First-principles data

With rigid-ion Morse (force field), we obtain for ZnGeSi2O7 (C2) a min. optical phonon freq. at Γ (imag. as negative) of 55.74 1/cm. Calculations on fluorite titanium dioxide (Fm-3m) with PBEsol yield a volume of 9 A^3/atom. As measured, TiO2 (P42/mnm) has a volume of 10.39 Å³/atom (300 K, diffraction). Calculations on Al$_2$B$_2$N$_3$As (Pmm2) with rVV10 yield an a-axis lattice constant of 3.038 angstrom, a b of 7.084 angstrom, a c-axis length of 5.334 angstrom, a volumetric mass density of 2.785 g/cm^3 and an average nearest-neighbor distance ⟨d$_{NN}$⟩ of 1.698 angstrom. With PBEsol, we obtain for beryllium oxide (P4$_2$/mnm) (ε$_{biax}$ = +2% in the (001) plane) a volume of 7 A^3/atom. Experiment gives unstrained BeO (P42/mnm) a volume of 6.97 Å³/atom (diffraction). With PBEsol, we obtain for B1 scandium nitride (ε$_{biax}$ = -2% in the (001) plane) a min. optical phonon freq. at Γ (imag. as negative) of 252.7 1/cm. Calculations on MgGeN2 (P3m1) with PBEsol (remark: without LO-TO splitting) yield a maximum zone-center phonon frequency (no LO-TO splitting) of 817 1/cm. With PET-OMat-S+D3(BJ) (machine-learned potential), we obtain for Hg$_4$ZnS$_2$Se$_3$ (Imm2) a formation energy from the elements of -0.3 eV/atom. Calculations on LiIn (Fd-3m) with PET-OMAD-S (machine-learned potential) yield a formation energy from the elements of -0.3 eV/atom. With LDA, we obtain for a sheet of MgZnPI (+2% uniaxial strain in its plane, at right angles to a shortest lattice vector) an average nearest-neighbor distance ⟨d$_{NN}$⟩ of 2.472 angstrom, a thickness between the outermost atoms of 4.034 angstrom, a shortest I–neighbor distance in the first coordination shell of 2.848 angstrom, a maximum first-shell I–neighbour separation r$_{max}$ of 2.858 angstrom and a lateral strain ε$_{lat}$ (in-plane) of -0.722 %. Calculations on Cd$_3$ZnSeTe$_3$ (R3m) with PBEsol yield a computed bandgap of 0.2 eV. With rSCAN, we obtain for ordered Sn$_{0.25}$Si$_{0.25}$Ge$_{0.5}$ (P-4m2) (uniaxial ε_[100] = -3%, ε$_⊥$ = 0) a strain energy E$_s$ of 10.19 meV/atom and a uniaxial stress (tension positive) of -4.511 GPa. With RPBE, we obtain for zinc oxide (P4$_2$/mnm) (uniaxially strained by +1% along [001]) a volume of 13 A^3/atom. When unstrained ZnO (P63mc) is measured, the volume is 11.90 Å³/atom (293 K, diffraction). Calculations on alpha-potassium borohydride (F-43m) (uniaxially strained by -2% along [110]) with HSE06@PBE yield a computed direct band gap of 7.624 eV. With revPBE, we obtain for hexagonal-diamond germanium a volume of 25 A^3/atom. Measurements on Ge (Fd-3m) find a volume of 22.64 Å³/atom (298 K, diffraction). Calculations on ordered Ga$_{0.75}$Al$_{0.25}$N (P3m1) (uniaxially strained by +2% along [0001]) with PBE yield a strain energy E$_s$ of 4.634 meV/atom and a uniaxial stress (tension positive) of 6.591 GPa. With HSE06, we obtain for cubic CsPbBr3 (Pm-3m) a computed bandgap of 2.3 eV. Calculations on In$_2$GaAlO$_6$ (indium gallium aluminum oxide) (R3) (ε$_{biax}$ = +1.5% in the (11-20) plane) with HSE06@PBE yield a computed bandgap of 3.6 eV. With PBEsol, we obtain for the Fe-Sn compound Fe$_3$Sn (Pm-3m) a volumetric mass density of 9.023 g/cm^3, an average nearest-neighbor distance ⟨d$_{NN}$⟩ of 2.651 angstrom, an a-axis lattice constant of 3.749 angstrom and a ⟨d$_{NN}$⟩ (Sn site, 12-fold coordination) of 2.651 angstrom. Calculations on Ag$_2$InAlSe$_4$ (silver indium aluminum selenide) (Ama2) with PBEsol yield an energy relative to the ordered I-4 structure of 41.76 meV/atom. Calculations on the Ni-Zn-Ga compound NiZnGa$_4$ (C2/m) (biaxially strained by -2.25% in the (001) plane, cell otherwise fixed) with PBEsol (remark: doubtful) yield a strain energy E$_s$ of 11.31 meV/atom. With PBEsol, we obtain for TaWCrN$_3$ (tantalum tungsten chromium nitride) (P-6) a formation energy from the elements of -0.6 eV/atom. With SevenNet-0+D3(BJ) (machine-learned potential), we obtain for YInGa$_2$O$_6$ (yttrium indium gallium oxide) (P-3m1) a min. optical phonon freq. at Γ (imag. as negative) of 85.93 1/cm. With LDA, we obtain for Cu$_2$Tl$_2$SSe$_3$ (C2) a volumetric mass density of 7.098 g/cm^3, an average nearest-neighbor distance ⟨d$_{NN}$⟩ of 2.368 angstrom, an a-axis lattice constant of 12.85 angstrom, a b of 5.725 angstrom, a c-axis length of 5.720 angstrom and a lattice parameter β (conventional cell) of 116.4 °. With PBE0@PBE, we obtain for 4H-SiC (P63mc) (at 12 GPa) a computed bandgap of 3.8 eV. In the lab, SiC (4H, P63mc) at ambient pressure shows a band gap of 3.26 eV (indirect). With r2SCAN, we obtain for ordered Hf$_{0.5}$Ti$_{0.5}$O$_2$ (Cm) (ε$_{biax}$ = +1% in the (010) plane) a computed direct band gap of 3.625 eV. Calculations on MoGeSi (I4mm) (uniaxially strained by +1.5% along [110]) with PBE yield a volume of 15 A^3/atom. With PBEsol, we obtain for Hf$_5$NbN$_6$ (hafnium niobium nitride) (C2/m) (uniaxially strained by -2% along [100]) a density of states N(E) averaged over approximately E$_F$ ± 0.4 eV of 0.312 states/eV per atom, a strain energy E$_s$ of 6.220 meV/atom and a uniaxial stress (tension positive) of -8.938 GPa. Calculations on Pb$_2$ZrRuO$_6$ (lead zirconium ruthenium oxide) (Fm-3m) (keeping the Ba$_2$ZrRuO$_6$ lattice) with PBEsol yield a computed bandgap of 0.0 eV. With MACE-MPA-0+D3(BJ) (machine-learned potential), we obtain for Mg3ZnO4 (P4/mmm) (at 2.5 GPa) a volume of 9 A^3/atom. Calculations on Ta$_4$Nb$_3$C$_7$ (tantalum niobium carbide) (R-3m) with PET-OMat-S (machine-learned potential) (remark: without LO-TO splitting) yield a maximum zone-center phonon frequency (no LO-TO splitting) of 644 1/cm. Calculations on SrScGeH (P3m1) (keeping the SrAlGeH lattice) with PBEsol (remark: doubtful) yield a direction-averaged hole mass m$_h$ (harmonic mean) of 1.587 m_e. With SevenNet-l3i5 (machine-learned potential), we obtain for Ce$_3$ZrO$_8$ (cerium zirconium oxide) (C2/m) a min. optical phonon freq. at Γ (imag. as negative) of 37.85 1/cm.